DFT results

isotropic Eliashberg theory in r2SCAN gives Sc4ZrN5 (I4/m) (spin-orbit: if heavy) a superconducting temperature by isotropic Eliashberg theory of 0.0 K.
Eliashberg theory (on r2SCAN's linear response, with PBEsol's spin-orbit correction) gives tetragonal Ga2Ta (I4_1/amd) (spin-orbit: if heavy) a superconducting temperature by isotropic Eliashberg theory of 0.0 K, a superconducting temperature by anisotropic Eliashberg theory in r2SCAN, with any correction for spin-orbit coupling of 0.1 K, an electron-phonon coupling λ of 0.31, a logarithmic mean energy of the phonons that couple in r2SCAN, with any correction for spin-orbit coupling of 13.3 meV, a Sommerfeld coefficient γ in r2SCAN, with any correction for spin-orbit coupling of 2.27 mJ/(mol K²) and a product of λ and the phonons' mean square energy in r2SCAN, with any correction for spin-orbit coupling of 83 meV².
isotropic Eliashberg theory in r2SCAN predicts that CaNiGe2 (Cmcm) has a superconducting temperature by isotropic Eliashberg theory of 0.4 K.
isotropic Eliashberg theory in PBEsol predicts that orthorhombic CdAgK (Imma) has a superconducting temperature by isotropic Eliashberg theory of 0.0 K.
isotropic Eliashberg theory in PBEsol gives Ti2GeC MAX phase (P63/mmc) a superconducting temperature by isotropic Eliashberg theory of 0.0 K. Experiment gives Ti2GeC (P63/mmc) a superconducting temperature of 9.8 K (electrical resistance).
isotropic Eliashberg theory in PBEsol gives rhombohedral Ti3ON (R3c) a superconducting temperature by isotropic Eliashberg theory of 5.3 K.
isotropic Eliashberg theory in r2SCAN gives tetragonal Pd9Zr2Ca (P4/mmm) a superconducting temperature by isotropic Eliashberg theory of 0.0 K.
isotropic Eliashberg theory in r2SCAN gives tetragonal PdRhLaGe2 (P4/nmm) a superconducting temperature by isotropic Eliashberg theory of 0.3 K.
isotropic Eliashberg theory in r2SCAN predicts that monoclinic Zr3Sc3N4 (C2/m) has a superconducting temperature by isotropic Eliashberg theory of 1.6 K.
Eliashberg theory (on r2SCAN's linear response, with PBEsol's spin-orbit correction) predicts that orthorhombic SnAuK (Pnma) (spin-orbit: if heavy) has a superconducting temperature by isotropic Eliashberg theory of 0.0 K, a superconducting temperature by anisotropic Eliashberg theory in r2SCAN, with any correction for spin-orbit coupling of 0.0 K, an electron-phonon coupling λ of 0.35, a logarithmic mean energy of the phonons that couple in r2SCAN, with any correction for spin-orbit coupling of 7.5 meV, a Sommerfeld coefficient γ in r2SCAN, with any correction for spin-orbit coupling of 2.75 mJ/(mol K²) and a product of λ and the phonons' mean square energy in r2SCAN, with any correction for spin-orbit coupling of 32 meV².
isotropic Eliashberg theory in PBEsol predicts that rhombohedral Ir3S8 (R-3) has a superconducting temperature by isotropic Eliashberg theory of 3.2 K.
isotropic Eliashberg theory in r2SCAN predicts that Zr3CuO (Cmcm) has a superconducting temperature by isotropic Eliashberg theory of 4.4 K.
isotropic Eliashberg theory in r2SCAN predicts that tetragonal HgPd6Te2 (I4mm) has a superconducting temperature by isotropic Eliashberg theory of 0.3 K.
Eliashberg theory (on r2SCAN's linear response, with PBEsol's spin-orbit correction) predicts that tetragonal Sn3PdLa (I4mm) (spin-orbit: if heavy) has a superconducting temperature by isotropic Eliashberg theory of 0.0 K, a superconducting temperature by anisotropic Eliashberg theory in r2SCAN, with any correction for spin-orbit coupling of 0.0 K, an electron-phonon coupling λ of 0.34, a logarithmic mean energy of the phonons that couple in r2SCAN, with any correction for spin-orbit coupling of 8.1 meV, a Sommerfeld coefficient γ in r2SCAN, with any correction for spin-orbit coupling of 3.88 mJ/(mol K²) and a product of λ and the phonons' mean square energy in r2SCAN, with any correction for spin-orbit coupling of 37 meV².
isotropic Eliashberg theory in r2SCAN gives Y3As2Te (P-3m1) a superconducting temperature by isotropic Eliashberg theory of 0.0 K.
isotropic Eliashberg theory in r2SCAN predicts that cubic Al4SmBa (F-43m) has a superconducting temperature by isotropic Eliashberg theory of 1.1 K.
isotropic Eliashberg theory in r2SCAN gives cubic yttrium dodecaboride (Fm-3m) a superconducting temperature by isotropic Eliashberg theory of 0.0 K. Experimentally, it has a superconducting temperature of 4.7 K.
isotropic Eliashberg theory in r2SCAN gives rhombohedral Rh3Ca2Ge (R-3m) a superconducting temperature by isotropic Eliashberg theory of 0.2 K.
isotropic Eliashberg theory in PBEsol gives monoclinic PtTe5 (P2/m) a superconducting temperature by isotropic Eliashberg theory of 0.2 K.
isotropic Eliashberg theory in r2SCAN gives trigonal Ag3O (P-31m) a superconducting temperature by isotropic Eliashberg theory of 0.0 K.
isotropic Eliashberg theory in r2SCAN predicts that monoclinic ordered Hf1.5Zr0.5N (C2/m) has a superconducting temperature by isotropic Eliashberg theory of 2.8 K.
isotropic Eliashberg theory in r2SCAN gives LaNiGe2 (Cmcm) a superconducting temperature by isotropic Eliashberg theory of 0.3 K.
isotropic Eliashberg theory in r2SCAN predicts that orthorhombic CuS (Cmcm) has a superconducting temperature by isotropic Eliashberg theory of 0.0 K. As measured, it has a superconducting temperature of 1.6 K.
isotropic Eliashberg theory in r2SCAN predicts that tetragonal LaSrSi4 (I-4m2) has a superconducting temperature by isotropic Eliashberg theory of 0.5 K.